Ga3BP3As in Amm2, on the lattice of Ga3BP3Sb / PBEsol (remark: without LO-TO splitting) / highest Γ-point phonon frequency: 577 cm⁻¹
Heusler ZrPd$_2$Al / WC (remark: without LO-TO splitting) / highest Γ-point phonon frequency: 241 cm⁻¹
CaAgSeCl in R-3m / r2SCAN+D3(BJ) (remark: without LO-TO splitting) / highest Γ-point phonon frequency: 260 cm⁻¹
K$_2$Li$_2$ThO$_4$ in C2/m, monoclinic, (001) plane strained biaxially by -1.5% / PBEsol (remark: without LO-TO splitting) / highest Γ-point phonon frequency: 562 cm⁻¹
Sc$_2$InYN$_4$ in Cm, monoclinic / PBEsol (remark: without LO-TO splitting) / highest Γ-point phonon frequency: 601 cm⁻¹
ZrZn$_2$Ga in I4/mmm, tetragonal / PBEsol (remark: without LO-TO splitting) / highest Γ-point phonon frequency: 228 cm⁻¹
TlGaSSe in P6$_3$mc, hexagonal, (0001) plane strained biaxially by +3.6% / PET-MAD-S 1.6+D3(BJ) (machine-learned potential) (remark: without LO-TO splitting) / highest Γ-point phonon frequency: 265 cm⁻¹
Mg$_2$Zn$_3$S$_4$Te in R3m, rhombohedral, +1.5% (0001) biaxial strain, out-of-plane dimension fixed / SevenNet-0 (machine-learned potential) (remark: without LO-TO splitting) / highest Γ-point phonon frequency: 362 cm⁻¹
Cd$_4$HgS$_4$Te in Imm2, orthorhombic, (001) plane strained biaxially by -2% / Stillinger-Weber (force field) (remark: without LO-TO splitting) / highest Γ-point phonon frequency: 378 cm⁻¹
CaCd$_2$In in Fm$\bar{3}$m, cubic / PET-OMAD-S (machine-learned potential) (remark: without LO-TO splitting) / highest Γ-point phonon frequency: 180 cm⁻¹
zinc blende ZnSe / PBEsol (remark: without LO-TO splitting) / highest Γ-point phonon frequency: 210 cm⁻¹ [expt.: highest zone-centre phonon 207 cm⁻¹ (zincblende, Raman scattering)]
Y$_2$Co$_2$In in Immm, orthorhombic / HSE06 (remark: doubtful: the run may have ended in a false, metastable or unconverged electronic or spin state; without LO-TO splitting) / highest Γ-point phonon frequency: 168 cm⁻¹
PtZn$_3$ in Pmm2, orthorhombic / PBEsol (remark: without LO-TO splitting) / highest Γ-point phonon frequency: 222 cm⁻¹
Mg2HfTiO6 in R3, +0.75% uniaxial strain along [0001] / PBEsol (remark: without LO-TO splitting) / highest Γ-point phonon frequency: 758 cm⁻¹
PdInSn in F-43m / HSE06 (remark: without LO-TO splitting) / highest Γ-point phonon frequency: 146 cm⁻¹
CdLa$_2$ in Cmcm, orthorhombic / PBEsol (remark: without LO-TO splitting) / highest Γ-point phonon frequency: 113 cm⁻¹
cubic Laves phase TaCr$_2$, +2.25% (111) biaxial strain, out-of-plane dimension fixed / PBEsol (remark: without LO-TO splitting) / highest Γ-point phonon frequency: 386 cm⁻¹
PdTe2 in P-3m1, -1.5% uniaxial strain along [0001] / PBEsol (remark: without LO-TO splitting) / highest Γ-point phonon frequency: 185 cm⁻¹
B2 CoAl in Pm$\bar{3}$m, cubic, under +1.2% shear between [110] and [001] / vdW-DF-cx (remark: without LO-TO splitting) / highest Γ-point phonon frequency: 348 cm⁻¹
Zr$_4$PbGe in Imma, orthorhombic / PET-OMat-S (machine-learned potential) (remark: without LO-TO splitting) / highest Γ-point phonon frequency: 243 cm⁻¹
MoB$_2$ in P6$_3$/mmc, hexagonal, at the lattice parameters of CrB$_2$ / r2SCAN (remark: without LO-TO splitting) / highest Γ-point phonon frequency: 1085 cm⁻¹
MoPt$_3$ in Pmmn, orthorhombic, +1.6% (100) biaxial strain, out-of-plane dimension fixed / MEAM (force field) (remark: without LO-TO splitting) / highest Γ-point phonon frequency: 211 cm⁻¹
HgCu4 in I4/m, +1% uniaxial strain along [110] / PBEsol (remark: without LO-TO splitting) / highest Γ-point phonon frequency: 201 cm⁻¹
NbPt$_2$ in Fd$\bar{3}$m, cubic, at the lattice parameters of NbCo$_2$ / PBEsol (remark: without LO-TO splitting) / highest Γ-point phonon frequency: 511 cm⁻¹